Experimentally, LaCl3 (P63/m) at ambient pressure has an optical gap of 6.53 eV (10 K, luminescence excitation spectrum). Within DFT (PBEsol), hexagonal LaCl3 [P63/m] (at 6 GPa) is found to have a calculated band-gap energy of 3.99 eV. Within DFT (PBE), CaF2 [Fm-3m] (+2% biaxial strain in the (001) plane, other dimensions held) is found to have a lowest zone-center optical phonon frequency (negative if imaginary) of 203.1 cm^-1. Within PET-OMat-S+D3(BJ) (machine-learned potential), silicon(IV) oxide [C2] ((001)-plane biaxial strain: -0.75%) is found to have an E(ε) − E(0) of 0.728 meV per atom and an average in-plane stress (tensile positive) of -0.810 GPa. CN$_{2}$Ta$_{3}$ [Amm2] (uniaxially strained by +1.5% along [010]) was studied in PET-OMat-S (machine-learned potential), where its mean atomic volume equals 11.8 Å^3/atom. Within DFT-LDA, SnHg3Se3Te [P4mm] is found to have a calculated band-gap energy of 0.00 eV. Within HSE03, Br$_{6}$Cs$_{2}$GePb [P4/mmm] (using the Cs$_{2}$PbGeI$_{6}$ cell parameters) is found to have a calculated E$_{g}$ (direct) of 2.185 eV. HfTi3O8 [Cm] (-1.5% biaxial strain in the (100) plane, other dimensions held) was studied in GFN1-xTB (tight binding), where its E(ε) − E(0) equals 4.588 meV per atom and its average in-plane stress (tensile positive) equals -4.537 GPa. Within DFT (PBEsol), Ni2Ge3 [P-3m1] is found to have a DOS near E$_{F}$ (about ±0.2 eV) of 0.552 states/eV per atom. Within r2SCAN meta-GGA, beta-trigermanium tetranitride ((0001)-plane biaxial strain: -1.2%) is found to have a hole effective mass (harmonic mean over directions) of 1.855 m₀. CuBiS2 [Pnma] was studied in GLLB-SC, where its hole effective mass (harmonic mean over directions) equals 1.429 m₀. Within GFN1-xTB (tight binding), TiPtSe$_{4}$ (titanium platinum selenide) [P$\bar{3}$m1] (remark: without LO-TO splitting) is found to have a highest-frequency Γ mode without LO–TO splitting of 243 cm^-1. Within PET-OMAD-S+D3(BJ) (machine-learned potential), C$_{2}$SiSn [P6$_{3}$mc] ((0001)-plane biaxial strain: -0.8%) is found to have an E(ε) − E(0) of 1.996 meV per atom and an average in-plane stress (tensile positive) of -3.159 GPa. Within r2SCAN+D3(BJ), Mg$_{2}$O$_{6}$SiSn [R3] is found to have a m$_{e}$* of 0.41 m₀. Within PET-OMat-S (machine-learned potential), Al$_{8}$N$_{5}$P$_{3}$ [P3m1] is found to have a mean atomic volume of 13.8 Å^3/atom. A 2D slab of Ga$_{2}$SeTe$_{2}$ was studied in HSE06 hybrid DFT, where its ionization energy equals 5.05 eV. Within DFT-LDA, Na$_{2}$V$_{3}$Cl$_{8}$ (sodium vanadium chloride) [R$\bar{3}$m] (remark: not the ground state) is found to have a max. atomic spin moment m$_{s}$ of 2.606 Bohr magnetons.